Calculated properties

PBEsol predicts that HfSiC2 in P3m1 (-1% uniaxial strain along [0001]) has a mean electron effective mass of 0.32 m_e.

PET-MAD-S 1.6 (machine-learned potential) predicts that In4NPAs2 in R3m has a formation energy of -0.15 eV/atom.

PET-OMat-S (machine-learned potential) predicts that La2PdNiGa4 in Amm2 (remark: without LO-TO splitting) has a highest zone-center phonon frequency of 232 cm-1.

PBEsol gives siderite (FeCO3) in R-3c (+2% biaxial strain in the (11-20) plane) a strain normal to the (11-20) plane of -1.702 %.

r2SCAN predicts that YSc2N3 in C2/m (+1% biaxial strain in the (100) plane) has a lattice constant a of 17.02 Å, a lattice constant b of 3.318 Å, a lattice constant c of 5.750 Å, a density of 4.800 g/cm³, a mean distance to the nearest neighbour of 2.302 Å and a shortest distance from N to its first shell of neighbours of 2.286 Å.

PBEsol predicts that InGa4P4Sb in R3m (+1% uniaxial strain along [0001], other dimensions held) has an energy relative to the unstrained cell of 0.912 meV/atom and a uniaxial stress, positive in tension of 1.421 GPa.

r2SCAN predicts that Sc2InGaO6 in P-3m1 has a hole mass (harmonic mean over directions) of 0.752 m_e.

PBE+D3 predicts that PbGeC2 in P-4m2 (remark: without LO-TO splitting) has a highest zone-center phonon frequency of 618 cm-1.

PET-OMat-S+D3(BJ) (machine-learned potential) predicts that vacancy-ordered double perovskite cesium hafnium chloride has a shear modulus (Hill average) of 5.29 GPa, a Young's modulus (Hill average) of 14.26 GPa, an elastic constant C11 of 20.46 GPa, an elastic constant C12 of 13.05 GPa, an elastic constant C44 of 6.72 GPa and a Poisson's ratio (Hill average) of 0.347.

PBE predicts that hcp titanium (-0.5% biaxial strain in the (0001) plane) has a strain normal to the (0001) plane of 0.426 %.

PBEsol gives Ga2NP in P3m1 a lowest optical phonon at the zone centre (negative if imaginary) of 88.96 cm⁻¹.

PBE predicts that MnGa4 in Im-3m (+3.6% biaxial strain in the (001) plane) has a net magnetic moment of 0.00 μB/atom.

AM05 gives Ge3Si3N8 in P-6 (remark: doubtful) a hole mass (harmonic mean over directions) of 4.746 m_e.

vdW-DF2 gives RbKZn2F6 in Fm-3m a calculated band gap of 3.99 eV.

PBEsol predicts that Ni3Sb2PCl in C2 (-1% uniaxial strain along [001]) has a lattice constant a of 10.92 Å, a lattice constant b of 7.765 Å, a lattice constant c of 7.611 Å, a density of 6.995 g/cm³, a mean distance to the nearest neighbour of 2.300 Å and a shortest distance from Ni to its first shell of neighbours of 2.139 Å.

PET-OMat-S (machine-learned potential) predicts that HfNiGeSi in Pmn2_1 has a formation energy of -0.42 eV/atom.

SevenNet-0 (machine-learned potential) predicts that Ru2Co2NiSi10 in R3m (-0.75% uniaxial strain along [0001]) has a volume of 13.8 Å³/atom.

PBE gives Ti3GeS4O in P-6m2 a density of 3.726 g/cm³, a mean distance to the nearest neighbour of 2.287 Å, a lattice constant a of 7.196 Å, a lattice constant c of 3.582 Å and a mean distance from the Ti site to its 5 nearest neighbours of 2.491 Å.

PBEsol gives RuCo in Cm (-3% uniaxial strain along [001]) a net magnetic moment of 0.14 μB/atom.

MACE-MPA-0 (machine-learned potential) predicts that KLaTe2 in R-3m (+3% uniaxial strain along [1-100]) has an energy relative to the unstrained cell of 5.030 meV/atom and a uniaxial stress, positive in tension of 1.346 GPa.

PBE predicts that InAgO in Cmme has a volume of 20.7 Å³/atom.

PBE+U predicts that Ti2V6AgO13 in P1 has a net magnetic moment of 0.41 μB/atom.

LDA gives GeSi2 in C2/m (+3.6% uniaxial strain along [100]) an energy relative to the unstrained cell of 13.64 meV/atom and a uniaxial stress, positive in tension of 5.927 GPa.

MACE-MPA-0 (machine-learned potential) predicts that KLiH2Se2 in P-4m2 (remark: without LO-TO splitting) has a highest zone-center phonon frequency of 2248 cm-1.

SevenNet-0+D3(BJ) (machine-learned potential) gives Sc3InO6 in Pc a volume of 11.6 Å³/atom.

PBE predicts that a sheet of TiGeS2Se2 (remark: doubtful) has a density of states within about 0.2 eV of the Fermi level of 0.180 states/eV per atom.

PBE predicts that MoSn3S8 in R-3m (remark: not the ground state) has a density of 4.053 g/cm³, a mean distance to the nearest neighbour of 2.520 Å, a lattice constant a of 7.511 Å, a lattice constant c of 17.83 Å and a mean distance from the Mo site to its 6 nearest neighbours of 2.454 Å.

r2SCAN+D3(BJ) gives 1T-titanium diselenide (+2% biaxial strain in the (0001) plane) (remark: without LO-TO splitting) a highest zone-center phonon frequency of 297 cm-1.

LDA predicts that WMoSe4 in P-6m2 (+1.6% biaxial strain in the (0001) plane, other dimensions held) has a calculated smallest direct gap of 1.231 eV. In the lab, unstrained WMoSe4 (alloy, P63/mmc) shows a smallest direct gap of 1.56 eV (optical absorption at room temperature).

PBE+D3 gives Hg2PI in R3m (remark: doubtful) a density of states within about 0.2 eV of the Fermi level of 0.058 states/eV per atom.

r2SCAN gives KBaZrNbO6 in F-43m a density of 5.465 g/cm³, a mean distance to the nearest neighbour of 2.192 Å, a lattice constant a of 8.217 Å and a mean distance from the Zr site to its 6 nearest neighbours of 2.108 Å.

r2SCAN predicts that WMoSTe3 in P3m1 (+2.4% shear strain between [11-20] and [0001]) has a calculated band gap of 0.40 eV.